Calculations on quartz (silica) [P3₂21] (biaxial ε∥ = -2.4%, (0001) plane) with GGA-PBE (remark: without LO-TO splitting) yield a maximum zone-center phonon frequency (no LO-TO splitting) of 1132 cm-1. Measurements on unstrained SiO2 (P3221) find a highest zone-centre phonon of 1157 cm⁻¹ (1.5 K, infrared reflectivity fit).